Simulation summary

NiCO3 (R-3c)
functional: optB88-vdW
calculated bandgap: 1.54 eV

D019 Ti3Al, +3.6% shear, axes [0001] and [1-100]
functional: r2SCAN+rVV10
calculated bandgap: 0.00 eV
lab value: unstrained Ti3Al (P63/mmc): band gap 0 eV (metallic, no gap)

berthierite (FeSb2S4)
functional: DFT-PBEsol
remark: doubtful: the gap is so narrow that the bands may be crossed or inverted
calculated bandgap: 0.11 eV

Hf3SnO8 (P4/mmm)
functional: DFT-PBE
calculated bandgap: 1.64 eV

GaI3, sheet, on the lattice of InI3
functional: HSE06+D3(BJ)
calculated bandgap: 2.38 eV

WTaS4, free-standing 2D crystal, same cell size and shape as WVS4
functional: DFT-PBE
calculated bandgap: 0.00 eV

MoSSe (Imm2)
functional: GFN1-xTB (tight binding)
remark: doubtful: it relaxed to a cell whose proportions differ from the given one's by over 8%
calculated bandgap: 1.06 eV
lab value: MoSSe (P3m1): band gap 1.96 eV (film, 1 layer, 13 K, scanning tunnelling spectroscopy)

Hf2Zr3TiN6 (P3m1)
functional: PW91
calculated bandgap: 0.00 eV

GeF2 (Fm-3m)
functional: HSE06@PBE
calculated bandgap: 5.24 eV

Y2O3 (P42/nnm)
functional: DFT-PBEsol
calculated bandgap: 0.00 eV
lab value: Y2O3 (Ia-3): band gap 5.6 eV (approximate value)

BaSrCdAs2 (P3m1)
functional: HSE06+D3(BJ)
calculated bandgap: 0.32 eV

Li2Ag4S3 (P-3m1)
functional: DFT (LDA)
calculated bandgap: 0.00 eV

AuSi2Sb2 (C2/c)
functional: DFT-PBE
calculated bandgap: 0.00 eV

BaCrSb2 (I4/mmm), -0.8% uniaxial strain parallel to [001]
functional: DFT-PBEsol
calculated bandgap: 0.00 eV

Pt4GeV (P-6m2), (0001) in-plane biaxial strain of +2.4%, no out-of-plane cell relaxation
functional: AM05
calculated bandgap: 0.00 eV

CsBrF6 (R-3), -1.5% uniaxial strain along [0001]
functional: GW (G₀W₀@PBEsol)
calculated bandgap: 7.07 eV

InGa3S4 (P3m1), -1% biaxial strain in the (0001) plane
functional: r2SCAN+rVV10
calculated bandgap: 1.80 eV

PdAs2 (C2/c)
functional: DFT-HSE06
calculated bandgap: 0.84 eV

Ba2LaTaO6 (R-3)
functional: WC
calculated bandgap: 3.62 eV

t-HfO2, +1.5% shear, axes [001] and [100]
functional: GW (G₀W₀@PBE)
calculated bandgap: 6.33 eV
lab value: unstrained HfO2 (P21/c): band gap 5.9 eV

L1₁-ordered PtCu, ε_biax = +0.5% in the (0001) plane
functional: DFT-r2SCAN
calculated bandgap: 0.00 eV

Cd2ZnS3 (I-4m2)
functional: HSE06@PBE
calculated bandgap: 2.20 eV

Ge4SSe2Te (Pm)
functional: GW (G₀W₀@PBEsol)
calculated bandgap: 0.84 eV

TiF2Br2 (Cmmm)
functional: LAK
calculated bandgap: 0.84 eV

ZnO, same cell size and shape as MgO
functional: HSE06+D3(BJ)-ATM
calculated bandgap: 2.58 eV
lab value: unstrained ZnO (P63mc): band gap 3.2 eV (bulk)

ordered In0.75Ga0.25Se (P3m1), ε_biax = -2% in the (0001) plane
functional: HSE06@PBE
calculated bandgap: 1.36 eV

ordered In0.625Ga0.375Te (C2), (100) in-plane biaxial strain of +1.6%, no out-of-plane cell relaxation
functional: DFT-PBEsol
remark: doubtful: the gap is so narrow that the bands may be crossed or inverted
calculated bandgap: 0.14 eV

AlLuO3 (P3m1)
functional: PBE0@PBE
calculated bandgap: 5.71 eV

AgCu2Al3 (P4/mmm), on the lattice of CoCu2Al3
functional: DFT-PBE
calculated bandgap: 0.00 eV

GeSi3C3Sn (Pm), uniaxial ε_[001] = +1.5%, ε_⊥ = 0
functional: PW91
calculated bandgap: 0.00 eV

Ca4ZrO6 (R-3c)
functional: DFT-PBEsol
calculated bandgap: 3.52 eV

Ga2Al2SiO8 (Cm), -0.75% biaxial strain in the (001) plane
functional: HSE06@PBE
calculated bandgap: 5.43 eV